Computed values

With r²SCAN+D4, we obtain for 2H-MoTe₂ (P6₃/mmc) a computed min. direct gap of 1.08 eV. Measurements on it find a smallest direct gap of 1.06 eV (roughly, as the A exciton's energy, at an unstated temperature, by spectroscopic ellipsometry, on exfoliated multilayer flakes).
Calculations on Ag3PSe4 (Pmn21) with hybrid DFT (HSE06) yield a computed min. direct gap of 1.31 eV, a theoretical density of 5.50 g/cm³ and an energy relative to competing phases of -21 meV per atom.
With hybrid DFT (HSE06), we obtain for Bi₂RuTe₄ (R3̄m) a computed min. direct gap of 0.74 eV.
Calculations on CdGeS (Pmn2₁) with hybrid DFT (HSE06) yield a computed min. direct gap of 1.05 eV.
With hybrid DFT (HSE06), we obtain for CaWN2 (P63/mmc) a computed min. direct gap of 1.68 eV.
Calculations on Ti₃Nb₃SbTe₁₃ (R3m) with hybrid DFT (HSE06) yield a computed min. direct gap of 1.01 eV.
Calculations on BaHgSnP₂ (Cc) with r²SCANh yield a computed min. direct gap of 0.94 eV, a theoretical density of 6.32 g/cm³ and an energy relative to competing phases of 35 meV per atom.
Calculations on MgZnIn4Ge2N8 (P1) with r²SCANh yield a computed min. direct gap of 1.73 eV, a computed band gap with SOC of 1.73 eV, a theoretical density of 6.28 g/cm³ and an energy relative to competing phases of 15 meV per atom.
With hybrid DFT (HSE06), we obtain for YMg₂SbO₆ (C2/m) a computed min. direct gap of 5.34 eV and a computed band gap with SOC of 5.21 eV.
Calculations on GdB₃O₆ (P1̄) with hybrid DFT (HSE06) yield a computed min. direct gap of 7.57 eV.
With HSE06+D3, we obtain for Pd₃P₄S₂ (P2₁/c) a computed min. direct gap of 1.69 eV, a theoretical density of 5.57 g/cm³ and an energy relative to competing phases of 11 meV per atom.
Calculations on K₂MgSiO₄ (Pca2₁) with hybrid DFT (HSE06) yield a computed min. direct gap of 5.99 eV.